{"formula": "C2 Nb2 Ta1 W1", "sg": "P3m1", "case": "-2% biaxial strain in the (0001) plane", "xc": "DFT (PBE)", "volume [Å³/atom]": 13.3}
{"formula": "As1 Ga1 In1 N1", "sg": "R3m", "case": "at 4 GPa", "xc": "MACE-MPA-0 (machine-learned potential)", "volume [Å³/atom]": 18.6}
{"formula": "Ni6BSi2", "sg": "P-62m", "case": "+1.6% biaxial strain in the (10-10) plane", "expt.": "unstrained Ni6BSi2 (P-62m): volume = 10.38 Å³/atom (diffraction)", "xc": "DFT-LDA", "volume [Å³/atom]": 9.9}
{"formula": "Ag1 Cr4 Mn3 O12", "sg": "Im3̄", "xc": "PBE+U", "volume [Å³/atom]": 10.4}
{"formula": "AlAsO4", "sg": "P3121", "expt.": "volume = 13.63 Å³/atom (293 K, diffraction)", "xc": "r2SCAN meta-GGA", "volume [Å³/atom]": 13.8}
{"formula": "Sn2SSe2Te", "sg": "P3m1", "xc": "PBE+D3(BJ)", "volume [Å³/atom]": 25.8}
{"formula": "double perovskite Ca₂TiSiO₆", "expt.": "volume = 10.17 Å³/atom (diffraction)", "xc": "DFT-LDA", "volume [Å³/atom]": 9.9}
{"formula": "Au1 Hf2", "sg": "I4/mmm", "case": "-0.75% uniaxial strain along [100]", "expt.": "unstrained Au1 Hf2 (I4/mmm): volume = 20.19 Å³/atom (diffraction)", "xc": "DFT (PBEsol)", "volume [Å³/atom]": 19.9}
{"formula": "Bi1 La2 Mg1 O6", "sg": "R3̄", "case": "at 4 GPa", "xc": "DFT (PBEsol)", "volume [Å³/atom]": 13.5}
{"formula": "In2ScAlN4", "sg": "I-42m", "xc": "DFT (PBE)", "volume [Å³/atom]": 14.1}
{"formula": "Li2Cr3NbO8", "sg": "Cc", "xc": "PBE+U", "volume [Å³/atom]": 10.6}
{"formula": "Cu1 Pt1", "sg": "I4₁/amd", "xc": "DFT (PBE)", "volume [Å³/atom]": 14.0}
{"formula": "O2 Zr1", "sg": "Pbcn", "expt.": "O2 Zr1 (P21/c): volume = 11.70 Å³/atom (diffraction)", "xc": "LDA+U", "remark": "doubtful: it relaxed to a cell whose proportions differ from the given one's by over 8%", "volume [Å³/atom]": 10.9}
{"formula": "As1 Ga5 P2 Sb2", "sg": "Cm", "case": "-1.5% uniaxial strain along [001]", "xc": "DFT (PBEsol)", "volume [Å³/atom]": 23.5}
{"formula": "As1 B1 In1 P1", "sg": "Pmm2", "xc": "DFT (PBE)", "volume [Å³/atom]": 19.4}
{"formula": "Ag2 Hg1 Sn1", "sg": "F4̄3m", "xc": "DFT (PBEsol)", "volume [Å³/atom]": 20.2}
{"formula": "1T-HfSe₂", "xc": "DFT-LDA", "volume [Å³/atom]": 23.3}
{"formula": "LiMgAlF6", "sg": "P312", "xc": "DFT (PBEsol)", "volume [Å³/atom]": 9.8}
{"formula": "Ge5 N8 Sn1", "sg": "F4̄3m", "xc": "DFT (PBE)", "volume [Å³/atom]": 10.8}
{"formula": "Al2 Ga1 Sb3", "sg": "P3m1", "xc": "DFT (PBE)", "volume [Å³/atom]": 30.2}
{"formula": "Co2 Mn1", "sg": "P3̄m1", "case": "+2% uniaxial strain along [1-100]", "xc": "PET-OMat-S (machine-learned potential)", "volume [Å³/atom]": 10.8}
{"formula": "Bi2 Ge1 S2 Te2", "sg": "I4̄m2", "case": "at 4 GPa", "xc": "DFT (PBE)", "volume [Å³/atom]": 26.6}
{"formula": "Fe2 Ni1 Ru1", "sg": "P4/mmm", "xc": "DFT (PBE)", "remark": "not the ground state", "volume [Å³/atom]": 12.2}
{"formula": "As1 Ba2 Bi1 Zn1", "sg": "Ima2", "case": "+2.4% uniaxial strain along [100]", "xc": "DFT (PBE)", "volume [Å³/atom]": 35.4}